Computed values

## YTe2S (No. 63)
r2SCAN+D4 results
average volume per atom: 26.9 Å³ per atom

## Li2AuSb(111) surface (No. 216)
r2SCAN+rVV10 results
surface energy per unit area: 0.61 J/m2

## Y2PbO (P4/nmm)
DFT-r2SCAN results
average volume per atom: 22.4 Å³ per atom

## BaNi4Sn12 (No. 204)
DFT-r2SCAN results
bulk elastic modulus: 73 GPa

## stannite Cu2HgSnSe4 (No. 121)
DFT-r2SCAN results
average volume per atom: 24.7 Å³ per atom
measured: volume 24.25 Å³/atom (diffraction)

## clinopyroxene CaZnGe2O6 (No. 15)
derived from a search for surface states (r2SCAN) results
remark: may differ on a face or cut of like energy
fraction of the bulk semilocal band gap retained at the surface: 95 %

## CaPdGa2 (No. 63)
r2SCAN+rVV10 results
average volume per atom: 18.6 Å³ per atom

## MgZnGeS4 (No. 82)
DFT-r2SCAN results
E_f: -0.90 eV atom⁻¹

## BaSe2 (barium diselenide) (No. 15)
r2SCAN+rVV10 results
average volume per atom: 33.0 Å³ per atom
measured: volume 33.10 Å³/atom (diffraction)

## orthorhombic praseodymium scandium oxide
DFT-HSE06 results
ε_inf: 4.26
lowest zone-centre optical mode frequency: 93 cm^-1
highest phonon frequency at Γ with the non-analytical term correction: 675 cm^-1

## Ag2ZnGeTeS3(001) surface (No. 8)
r2SCAN+rVV10 results
remark: may be polar
surface energy per unit area: 0.99 J/m2

## K4Au7Ge2 (No. 166)
DFT-r2SCAN results
calculated density: 8.14 g/cc
ΔE vs. competing phases: -16 meV atom⁻¹
cohesive energy: 3.08 eV atom⁻¹
N(EF): 0.23 per eV per atom

## Cu3Sn (No. 63)
DFT-r2SCAN results
E_f: 0.03 eV atom⁻¹
measured: Cu3Sn (phase not stated): formation enthalpy -8 kcal/mol (298 K)

## Mg2ZnO3 (No. 71)
DFT-r2SCAN results
calculated density: 4.75 g/cc
ΔE vs. competing phases: 30 meV atom⁻¹
cohesive energy: 4.73 eV atom⁻¹

## spinel magnesium gallium oxide (No. 227)
G₀W₀@r2SCAN (with r2SCAN's spin-orbit coupling added) results
calculated G0W0+SOC direct band gap: 6.00 eV
calculated energy of the minimum direct gap above Eg in G₀W₀ with SO coupling: 0.00 eV

## Hf3GaC2 (No. 194), Mn at infinite dilution
DFT-r2SCAN results
manganese heat of solution: 0.98 eV
solution energy of Mn at the solubility limit: 1.09 eV
volume change per Mn solute atom: 2.5 Å3

## ZrNi2B2(112) surface (No. 139)
RPBE results
E_ads(H) from RPBE: -0.60 eV
E_ads(N) from RPBE: -1.01 eV
hydrogen adsorption energy minus nitrogen adsorption energy calculated with the RPBE functional: 0.41 eV

## hexagonal yttrium(III) oxide (No. 164)
r2SCAN (on a learned potential's structures, which DFT didn't relax again where its forces were small, with any size correction from that potential's own relaxations) results
migration energy Em of H_i along the easiest route: 0.295 eV

## Ca3Ni2In3(100) surface (No. 12)
RPBE results
E_ads(H) from RPBE: -0.152 eV
E_ads of CO (RPBE): -0.43 eV
RPBE adsorption energy difference ΔE_H − ΔE_CO: 0.28 eV

## Zn16Se15Cl (No. 8)
r2SCANh results
calculated density: 5.09 g/cc
ΔE vs. competing phases: 70 meV atom⁻¹

## CuNbTe2(010) surface (No. 11), slab: large
RPBE results
E_ads of OH (RPBE): -0.745 eV

## Cr15Ta16WO88 (No. 160)
DFT-HSE06 results
calculated band gap: 3.17 eV

## Ca8La(110) surface (No. 139)
DFT-r2SCAN results
surface energy per unit area: 0.46 J/m2

## B1 strontia
r2SCAN+rVV10 results
E_f: -3.05 eV atom⁻¹
measured: formation enthalpy -592 kJ/mol (298 K, Kubaschewski thermochemical tables)

## Pb4SeS3 (R-3m)
DFT-r2SCAN results
average volume per atom: 27.4 Å³ per atom

## HfMoN2 (No. 62)
DFT-r2SCAN results
E_f: -1.28 eV atom⁻¹

## YMoO3 (Pnma), (121) surface, on: cation
r2SCAN+U results
E_ads(CH3) on a metal or metalloid ion: 0.01 eV

## Ag2GaAlSe4 (No. 82)
a fit to the RPA's screening (on r2SCAN's bands) results
inverse range of the dielectric screening: 1.21 Å⁻¹

## PdSn2 (No. 58)
DFT-r2SCAN results
bulk elastic modulus: 83 GPa

## YZr3N4 (No. 12)
DFT-r2SCAN results
E_f: -1.94 eV atom⁻¹

## Si2ON2 (Cmc21), no spin
DFT-r2SCAN results
average volume per atom: 11.8 Å³ per atom
measured: Si2ON2 (Cmc21): volume 11.76 Å³/atom (diffraction)

## Ca2TiO4(101) surface (No. 139)
r2SCAN+rVV10 results
remark: perhaps lowered by a distortion
surface energy per unit area: 1.16 J/m2